Calculated properties

revPBE gives nickeline (NiAs) (P6_3/mmc) (-1% equibiaxial strain in (0001)) a calculated E_gap of 0.00 eV. In experiments on unstrained NiAs (niccolite, P63/mmc), the band gap is 0 eV (metallic, no gap).

GFN1-xTB (tight binding) predicts that c-BN (-3% equibiaxial strain in (110)) has a calculated E_gap of 9.66 eV. Experimentally, unstrained BN (zinc blende, F-43m) has a band gap of 6.2 eV (soft x-ray emission spectroscopy).

PW91 predicts that beta-tin Si (I41/amd) has a calculated E_gap of 0.00 eV. Experiment gives Si (diamond-type) a band gap of 1.1 eV (indirect).

revPBE+D3(BJ) gives zinc-blende AlAs (F-43m) (+1.5% uniaxial strain along [110]) a calculated E_gap of 1.51 eV. As measured, unstrained AlAs (F-43m) has a band gap of 2.16 eV (approximate).